trigonal AlInN2 in P3m1, (11-20)-oriented surface, d_slab = 8.3 Å by HSE06@PBE => theoretical band gap 1.80 eV; vs lab value: Al0.5In0.5N (alloy, wurtzite, P63mc): optical gap = 2.56 eV (film, sputtered on sapphire, degenerate n-type 10^20-10^21 cm-3, Burstein-Moss shifted)
monoclinic GaInAs2 in Pm, neutral As self-interstitial (As(i)), simulation box of 32 atoms by PBEsol => maximum host-atom displacement 1.419 angstrom
HfTaSe4, Cl substituting for Se (next to 1 Hf and 2 Ta) in a sheet, under -3% of biaxial strain in its plane, 12.5% Cl by PBE => thickness between the outermost atoms 3.562 angstrom, avg. dopant–NN distance (3 neighbors) 2.641 angstrom, areal strain based on area per atom 0.000 %
rhombohedral Al2GaIn2P5 in R3m by r2SCAN => formation enthalpy -0.52 eV per atom
tetragonal AlGa2Ta in I-4m2, (100)-oriented surface, d_slab = 7.6 Å by PBE (remark: doubtful: it includes the strain energy of another functional's geometry) => surface energy γ 1.72 J/m²
trigonal NbTaN in P3m1, (11-20)-oriented surface, d_slab = 4.7 Å by PBEsol => ⟨dNN⟩ 2.057 angstrom, distance between the top and bottom atomic planes of the slab 2.989 angstrom, shortest interatomic distance d_min 2.006 angstrom
half-Heusler hafnium nickel tin in F-43m, (110)-oriented surface, d_slab = 10.8 Å by PBEsol (remark: doubtful: it includes the strain energy of another functional's geometry) => surface energy γ 2.16 J/m²
antiperovskite Ca3PbO in Pm-3m by PBE+D3(BJ) => bulk elastic modulus 57 GPa
Hf3Zr2N5 in Immm, (010) surface, 9.0 Å film by LDA => average DOS within approximately ±0.2 eV of the Fermi level 0.417 states/eV per atom
tetragonal CuYAs2 in P4/nmm, Zn substitutional on As (Zn(As)) (8-fold site), sublattice concentration 1/16 by PBE => average DOS within approximately ±0.4 eV of the Fermi level 0.214 states/eV per atom
rhombohedral AlGa5As6 in R3 by HSE06@PBE => theoretical largest eigenvalue gap in the neighborhood of the Fermi level 1.156 eV, theoretical highest occupied to lowest unoccupied eigenvalue gap 1.156 eV
Al in Fm-3m, (110) surface, 4.3 Å film by PBEsol+D3(BJ) (remark: doubtful: it includes the strain energy of another functional's geometry) => surface energy γ 1.52 J/m²; vs lab value: Al (Fm-3m): mean surface energy = 0.98 J/m² (crystal-vapor)
CuPt-ordered GaInSb2, (11-20)-oriented surface, d_slab = 6.8 Å by PET-OMAD-S (machine-learned potential) => surface energy γ 0.45 J/m²
monoclinic Ga5As3Sb2 in Cm, (010)-oriented surface, d_slab = 8.4 Å by PBE => ⟨dNN⟩ 2.522 angstrom, distance between the top and bottom atomic planes of the slab 7.084 angstrom, shortest interatomic distance d_min 2.471 angstrom
lead sulfide, slab cut parallel to the (110) plane, about 8 Å thick, with zinc in place of the outermost lead by HSE06 => theoretical Eg (direct) 1.618 eV
tetragonal Al2CuIr in P4/mmm, (110)-oriented surface, d_slab = 12.6 Å by PBEsol (remark: doubtful) => average DOS within approximately ±0.2 eV of the Fermi level 0.358 states/eV per atom
rhombohedral WSSe in R3m, free-standing 2D crystal, number of layers: 3 by PBE+D3(BJ) (remark: doubtful) => ionization potential 3.80 eV
orthorhombic NiGe in Pnma by PBE => lattice parameter a 5.396 angstrom, b 3.478 angstrom, length of lattice vector c 5.843 angstrom, ρ 7.956 g cm⁻³, ⟨dNN⟩ 2.354 angstrom, shortest interatomic distance d_min 2.354 angstrom; vs lab value: a = 5.381, b = 3.428, c = 5.811 Å (on the paper's own axes)
tetragonal SnSi3 in P-4m2, Ga substitutional on Sn (Ga(Sn)), sublattice concentration 1/8 by PBEsol => substitution energy E_sub -0.09 eV
ZrNbCN in R3m, (11-20) surface, 8.0 Å film by PBEsol => ⟨dNN⟩ 2.120 angstrom, distance between the top and bottom atomic planes of the slab 6.363 angstrom, shortest interatomic distance d_min 2.044 angstrom
trigonal Ge2SiC in P3m1, (11-20)-oriented surface, d_slab = 3.5 Å by PBE => electron affinity χ 4.47 eV
wurtzite InP in P63mc by PBEsol => theoretical band gap 0.39 eV; vs lab value: InP (P63mc): band gap = 1.42 eV (nanostructure, 300 K, photoluminescence)
tetragonal Al2CuRu in P4/mmm, (110)-oriented surface, d_slab = 6.4 Å by PBEsol => surface energy γ 1.86 J/m²
α-tin monoxide in P4/nmm, free-standing 2D crystal, number of layers: 3 by LDA => theoretical Eg (direct) 1.790 eV; vs lab value: bulk SnO (P4/nmm): smallest direct gap = 2.27 eV
rhombohedral InGaY2N4 in R-3m, neutral In monovacancy (V(In)), supercell size: 32 atoms, reference: pure elements by MACE-MPA-0+D3(BJ) (machine-learned potential) => formation energy 2.57 eV
tetragonal Cu2CaO2 in I41/amd by PBE+U => harmonic average of the effective mass of holes over crystal directions 0.655 m_e
trigonal GeSc4Te7 in P-3m1, neutral Sc monovacancy (V(Sc)) (site 2 of 2), simulation box of 36 atoms by PBE (remark: doubtful: the moment doesn't fit the electron count, so bands are partly filled on this k-mesh) => total spin magnetic moment of the cell 0.751 Bohr magnetons, maximum local spin moment 0.126 Bohr magnetons
Sr2CoH6 in Fm-3m, In substituting for Sr, 1 in 8 by PBE => lattice parameter a 7.474 angstrom, avg. dopant–NN distance (12 neighbors) 2.772 angstrom, lattice volume change on a per-atom basis 1.728 %
monoclinic hafnium titanate in P21/m, (010)-oriented surface, d_slab = 3.6 Å by SevenNet-l3i5 (machine-learned potential) => surface energy γ 0.48 J/m²
InSb in Pmmn, (010) surface, 6.1 Å film by optB86b-vdW => average DOS within approximately ±0.2 eV of the Fermi level 0.704 states/eV per atom
zinc-blende GaSb in F-43m by PBE (remark: doubtful: the pseudopotential, basis or grid may have caused an error) => shear modulus (VRH average) 10.48 GPa, polycrystalline Young's modulus (Hill) 29.20 GPa, second-order elastic constant C44 7.51 GPa, Hill-averaged Poisson ratio 0.393, longitudinal sound speed in the polycrystalline material 3.368 km/s, shear sound speed (polycrystalline) 1.413 km/s; vs lab value: shear modulus = 34.2 GPa (isotropic average of measured elastic constants), Young's modulus = 76 GPa (cubic, 298 K), C44 = 43.2 GPa (cubic), Poisson's ratio = 0.248 (isotropic average of measured elastic constants), longitudinal speed of sound = 4.3 km/s, transverse speed of sound = 2.52 km/s
ZrTaCN in P3m1 by MACE-MPA-0 (machine-learned potential) => bulk elastic modulus 282 GPa